Compound, Space group, System, lab value, Theory, Volume [Å³ per atom]
MnCoPtNi, Pmmm, +1.5% biaxial strain in the (001) plane, -, MACE-MPA-0 (machine-learned potential), 13.1
monoclinic BiVO₄, C2, -, BiVO4 (Pbcn): volume = 13.51 Å³/atom (diffraction), r²SCAN+SOC, 15.7
monoclinic Ag₂ZnGeSeTe₃, Cm, -, -, PET-MAD-S 1.6 (machine-learned potential), 29.1
trigonal Ba₃OTe₂, P3̄m1, -, -, r2SCAN, 34.9